First-principles data

We ran DFT (r2SCAN) on the (0001) Ni3GaBi2 surface (R-3m) (no spin) and found that its surface energy is 0.69 J/m2.
We ran r2SCAN+rVV10 on LaZrSb (I4/mmm) (remark: the magnetic order is undecided) and found that its maximum local magnetic moment is 0.20 Bohr magnetons, its μ0M is 0.00 T, its magnitude of the spin polarization at the Fermi level is 0.0 % and its min(E_non-FM) − EFM is -2 meV per magnetic atom.
When sodium lanthanum sulfide (I4_1/amd) is calculated with PET-MAD, in a cluster expansion on structures that the potential relaxed and DFT didn't, the order–disorder transition temperature from an MLIP-based cluster expansion is 1099 K, the temperature of complete disorder from a cluster expansion fitted to a machine-learned potential is 1118 K, the antisite fraction at 1000 K from an MLIP-based cluster expansion is 1.3 % and the energy of ordering from the cluster expansion of a machine-learned force field is 65 meV atom⁻¹.
We ran r2SCAN on Ge-doped AlSb (10^19.7 cm⁻³) grown at 900 °C with an anion share of 0 and found that its log₁₀ of the hole density in cm⁻³ is 19.70, its log₁₀(solubility/cm⁻³) is 20.44 and its chemical potential excess over saturation is -0.397 eV.
When Si: silicon with 2 B added and 3 Si removed, in charge state −2, structure 5d238f is calculated with PBEsol, the net change in energy since the start is -0.11 eV.
When rock-salt EuS (Fm-3m) is calculated with hybrid DFT (HSE06), the calculated band gap is 0.75 eV. In the lab, it shows a band gap of 1.65 eV.
When the (110) surface of CsPbI3 (P4/mmm) is calculated with band alignment in G0W0 (on r2SCAN's bands), the G₀W₀ ionization energy (IE) of the lowest-energy facet is 6.57 eV and the EA (G0W0) is 4.17 eV. Measurements on CsPbI3 (orthorhombic perovskite, Pnma) find an ionisation energy of 6.25 eV (film, UPS with fitted band onset).
When Ca2Mg2CuP3 (P6_3/mmc) is calculated with the study of doping limits (r2SCAN+rVV10, against HSE06's band edges), the p-type dopability limit above the valence band edge is -0.99 eV and the n-type doping limit (E_CBM − EF) is 0.30 eV.